Computed values

NiSi$_{2}$ (Fm$\bar{3}$m), +3% [001] uniaxial strain, lateral dimensions fixed / DFT (PBEsol) (remark: without LO-TO splitting) / highest-frequency Γ mode without LO–TO splitting: 321 cm^-1
B$_{5}$N$_{2}$P$_{3}$ (Imm2), (010)-plane biaxial strain: +1% / PET-OMAD-S (machine-learned potential) / volume per atom: 9.3 Å^3/atom
SnPtS$_{4}$ (C2/m) / PBE+D3(BJ) / unit-cell parameter a: 12.48 Å / unit cell dimension b: 3.615 Å / lattice parameter c: 6.256 Å / theoretical density: 5.984 g/cm3 / average nearest-neighbor distance: 2.427 Å / conventional-cell β: 119.6 deg
zincochromite (ZnCr$_{2}$O$_{4}$), (001)-layered antiferromagnetic order / DFT (PBEsol) / volume per atom: 10.1 Å^3/atom; vs lab value: ZnCr2O4 (Fd-3m): volume = 10.32 Å³/atom (298 K, diffraction)
ordered In$_{0.5}$Sc$_{0.5}$N (P$\bar{4}$m2), (001)-plane biaxial strain: +0.5% / SevenNet-l3i5+D3(BJ) (machine-learned potential) / volume per atom: 14.9 Å^3/atom
LaNbO$_{4}$ (P$\bar{4}$m2) / revPBE / volume per atom: 13.1 Å^3/atom; vs lab value: LaNbO4 (C2/c): volume = 13.85 Å³/atom (diffraction)
ordered AlAs$_{0.5}$Sb$_{0.5}$ (R3m) / HSE06@PBE / computed VBM–CBM gap: 0.96 eV
Mo3Ag (P2/m) / DFT-LDA / formation energy per atom: 0.37 eV/atom
Mg$_{2}$CdZnO$_{4}$ (Pm) / DFT (PBE) / shear sound speed (polycrystalline): 2.852 km/s / Debye temperature (elastic): 402.5 K
KCaF3 (Pm-3m) / r2SCAN meta-GGA / Poisson's ratio ν$_{H}$ in the Hill approximation: 0.283 / v$_{L}$ (polycrystal): 5.967 km/s / shear sound speed (polycrystalline): 3.282 km/s / Debye temperature (elastic): 420.8 K
ordered Si$_{1.5}$Ge$_{0.5}$C (P3m1) / PET-OMAD-S (machine-learned potential) / volume per atom: 13.0 Å^3/atom
CaMgGe$_{2}$Si$_{2}$ (R3m), -1.5% [1$\bar{1}$00] uniaxial strain / DFT (PBEsol) / volume per atom: 20.8 Å^3/atom
rhombohedral Sb (R-3m), +2.4% uniaxial strain along [0001] / PET-OMat-S (machine-learned potential) / volume per atom: 32.4 Å^3/atom; vs lab value: unstrained Sb (R-3m): volume = 29.96 Å³/atom (4 K, diffraction)
SbNbBi$_{2}$Br$_{2}$ (P$\bar{6}$m2), at the lattice parameters of SbNbBi$_{2}$I$_{2}$ / DFT-LDA / DOS within ~0.2 eV of E$_{F}$: 0.744 states/eV per atom
ordered ZnIn$_{0.5}$Al$_{1.5}$ (Fmm2) / MACE-MPA-0 (machine-learned potential) (remark: without LO-TO splitting) / highest-frequency Γ mode without LO–TO splitting: 249 cm^-1
ordered Hf$_{0.5}$Zr$_{0.5}$I$_{4}$ (P2) / PET-MAD-S 1.6+D3(BJ) (machine-learned potential) / formation energy per atom: -1.35 eV/atom
CuIn$_{2}$Te$_{4}$ (I$\bar{4}$) / MACE-MPA-0 (machine-learned potential) / Hill shear modulus: 9.76 GPa / VRH Young's modulus: 25.48 GPa / elastic constant C$_{11}$: 28.34 GPa / elastic constant C$_{12}$: 18.65 GPa / elastic constant C$_{13}$: 17.97 GPa / elastic constant C$_{33}$: 31.48 GPa
Ba2ZrTiO6 (P4mm), +3% biaxial strain in the (110) plane, other dimensions held / PET-OMAD-S (machine-learned potential) / E(ε) − E(0): 24.64 meV atom⁻¹ / average in-plane normal stress (+ tensile, − compressive): 8.554 GPa
B2 RuAl, +2.4% [110] uniaxial strain / r2SCAN meta-GGA / DOS within ~0.2 eV of E$_{F}$: 0.751 states/eV per atom / Fermi velocity averaged over the Fermi surface: 5.768 10⁵ m/s / E(ε) − E(0): 7.116 meV atom⁻¹ / uniaxial tensile stress (negative in compression): 7.144 GPa
HfTiSe2Te2, sheet, +2% biaxial strain in its plane / DFT (PBEsol) (remark: doubtful) / DOS within ~0.2 eV of E$_{F}$: 0.297 states/eV per atom
Hf$_{2}$Si$_{3}$C$_{5}$ (P3m1) / HSE06@PBE / computed VBM–CBM gap: 2.04 eV
RuCo$_{2}$PtSi$_{8}$ (Pmmm) / DFT-LDA (remark: doubtful: it includes the strain energy of another functional's geometry) / formation energy per atom: -0.51 eV/atom
delta′-NbN (P63/mmc) / revPBE / DOS within ~0.2 eV of E$_{F}$: 0.198 states/eV per atom / Fermi velocity averaged over the Fermi surface: 4.701 10⁵ m/s
Al (Fm-3m) / PBE+rVV10L (remark: doubtful) / Fermi velocity averaged over the Fermi surface: 14.41 10⁵ m/s